Calculated properties

PET-OMat-S (machine-learned potential) run on Ti5Ru [P4/mmm] finished: B0 = 120 GPa
DFT (LDA) run on NbTa3Si2 [Fmm2], lattice parameters set to HfTa3Si2 values finished: density of states within about 0.2 eV of the Fermi energy = 0.612 states/eV per atom
DFT (r2SCAN) run on Cd5Hg3S8 [P3m1], -1% (0001) biaxial strain (remark: without LO-TO splitting) finished: maximum zone-center phonon frequency (no LO-TO splitting) = 297 cm^-1
hybrid DFT (HSE06) run on Sn3PO4F3 [R3] finished: theoretical energy gap = 4.88 eV [experimental value: optical gap 4.31 eV (at room temperature, by diffuse reflectance, on a powder)]
DFT (r2SCAN) run on Nb4Mn [I4/m], (001) plane strained biaxially by +3%, remaining dimensions unchanged finished: theoretical energy gap = 0.00 eV
PET-OMat-S (machine-learned potential) run on ScV3B8 [P6/mmm] finished: E_f = -0.78 eV atom⁻¹
hybrid DFT (HSE06) run on La2PdCuGe2 [P-6m2], +2.4% strain along [1-100], no Poisson relaxation (remark: without LO-TO splitting) finished: maximum zone-center phonon frequency (no LO-TO splitting) = 206 cm^-1
HSE06+BSE run on SrCa2O3 [P-3m1], under 2 GPa pressure finished: refractive index at 589 nm including excitonic effects = 2.027